Crystal, Space group, Case, Theory, Result, lab value
HoPt4, Imma, (121) surface, r2SCAN meta-GGA, workfunction 4.63 eV, -
Hf2CuGe2, C2/m, -, r2SCAN meta-GGA, smallest zone-centre mode Grüneisen parameter γ_i (ω > 50 cm⁻¹) 1.48; Grüneisen parameter γ of the highest Γ-point mode 1.93; pressure coefficient of the highest zone-center phonon frequency 3.52 cm⁻¹ per GPa; highest Γ-point phonon frequency without LO–TO splitting 269 cm⁻¹; dω/dP of the highest Raman-active mode 3.52 cm⁻¹ per GPa; hydrostatic bulk modulus 148 GPa, -
wurtz-stannite MnCu2SiS4, -, -, "PBEsol+U, on the structure from r2SCAN, of the electrons alone, at long wavelengths", optical anisotropy Δn 0.099; refractive index 2.720, -
perovskite KVF3, Pm-3m, -, r2SCAN meta-GGA, magnetic moment 0.00 Bohr magnetons per atom, -
TiO2-II, Pbcn, -, r2SCANh, mean atomic volume 10.1 Å³/atom, TiO2 (P42/mnm): volume = 10.39 Å³/atom (diffraction)
orthorhombic CoVAs, Pnma, -, "r2SCAN, quasi-harmonic to first order", average linear CTE at 300 K (r2SCAN) 9.83 ppm/°C; linear thermal expansivity α averaged from 300 K to 1000 K using the r2SCAN meta-GGA 10.6 ppm/°C; r2SCAN Grüneisen parameter γ at 300 K 1.67; r2SCAN thermal pressure coefficient at 300 K 4.88 MPa/K, -
orthorhombic Tl2Li2GeTe4, Ibam, -, HSEsol, computed smallest direct gap 1.28 eV; crystal density 6.10 g/cm³, -
rhombohedral Ag3LaS3, R-3, -, harmonic phonons in HSE06 (as a correction to r2SCAN's), average vibrational frequency calculated with the HSE06 hybrid functional 135 cm⁻¹; zero-point vibrational energy calculated with HSE06 25.2 meV per atom; wavenumber of the softest cell-doubling phonon with the HSE06 hybrid functional (negative when imaginary) 33 cm⁻¹; highest HSE06 phonon frequency 295 cm⁻¹; HSE06-calculated mean force constant of the silver sublattice 35.7 N/m, -
tetragonal AlZn2CuTe4, I-42m, -, r2SCAN meta-GGA, hydrostatic piezoelectric charge coefficient 0.0 pC/N; maximum shear piezoelectric coefficient 1.9 pC/N; highest piezoelectric coupling k² for thickness-shear vibration 0.1 %, -
monoclinic HfTl2Te3, P21/m, -, r2SCAN+rVV10, "r2SCAN-BTE κ_l ∥ a at 300 K 0.48 W/m·K; r2SCAN lattice thermal conductivity κ_L in the b direction at 300 K from the phonon Boltzmann equation 0.84 W/m·K; κ_L along c at 300 K (r2SCAN-BTE) 0.42 W/m·K; phonon mean-free-path at a normalised accumulated thermal conductivity of 0.5 at 300 K (Peierls–Boltzmann equation, r²SCAN) 12.0 nm; average lattice thermal conductivity κ_L at 300 K without isotope scattering (Boltzmann transport equation, r2SCAN) 0.58 W/m·K; four-phonon contribution to the total scattering rate of heat-carrying phonons at 300 K (BTE, r2SCAN) 12.4 %", -
orthorhombic NiSi, Pnma, -, r2SCAN meta-GGA, mean atomic volume 11.9 Å³/atom, volume = 12.09 Å³/atom (diffraction)
orthorhombic Nb2CaO4, Pbcm, -, DD-RSH-CAM with spin-orbit coupling, computed DD-RSH-CAM minimum direct gap minus fundamental gap 0.25 eV, -
orthorhombic RuMn4Ge, Cmmm, -, r2SCAN meta-GGA, ΔH_f -0.13 eV atom⁻¹, -
rhombohedral Al2BiNdO6, R3, -, r2SCAN+rVV10, ΔH_f -3.00 eV atom⁻¹, -
tetragonal LaAsO4, I41/a, -, r2SCAN meta-GGA, ΔH_f -2.60 eV atom⁻¹, LaAsO4 (P21/c): formation enthalpy = -1556.9 kJ/mol (298 K)
rhombohedral YSb3Te6, R3m, -, "r2SCAN+D4 with independent particles and HSE06's gap, at long wavelengths", Δn(ω→0) in the IPA 0.497; static refractive index in the independent-particle approximation 5.03, -